According to vdW-DF3-opt2, Zn3BeSeTe2S (Pmm2) has a calculated E_gap of 1.14 eV.
At the PBEsol level, CuPt-ordered GaP0.5As0.5 shows a calculated E_gap of 0.94 eV. Experiment gives GaP0.5As0.5 (alloy, F-43m) a band gap of 2.0 eV (300 K).
At the HSE06 level, Sc2Ti2O7 (scandium titanium oxide) (C2/m) shows a calculated E_gap of 5.39 eV.
According to DD-RSH-CAM+SOC, Cs2BiOF5 (I4mm) (on the lattice of Cs2VOF5) has a calculated E_gap of 6.93 eV.
At the CAM-B3LYP level, ordered Ga0.5Al0.5Sb (R3m) (+2.4% (0001) biaxial strain, out-of-plane dimension fixed) shows a calculated E_gap of 2.65 eV.
At the HSE06 level, InNi2Si2 (I4/mmm) shows a calculated E_gap of 0.00 eV.
At the HSE03+SOC level, Hf2WN3 (hafnium tungsten nitride) (Immm) shows a calculated E_gap of 0.00 eV.
According to SOGGA11, CaO2 (calcium oxide) (C2/c) has a calculated E_gap of 3.37 eV.
According to r2SCAN, FePt2Mn intermetallic (C2/m) has a calculated E_gap of 0.00 eV.
According to r2SCAN+SOC, ScAgSn intermetallic (P63mc) has a calculated E_gap of 0.00 eV.
At the LDA level, zincblende Si0.5Ge0.5 (+0.5% (111) biaxial strain) shows a calculated E_gap of 0.51 eV. When Si0.5Ge0.5 (alloy, amorphous) is measured, the optical gap is 1.43 eV (film, hydrogenated a-Si,Ge:H, about 50 at.% Ge, magnetron sputtered, Tauc plot).
According to DD-r2SCANH+SOC, Cs2AuSb (cesium gold antimonide) (Cmcm) has a calculated E_gap of 1.98 eV.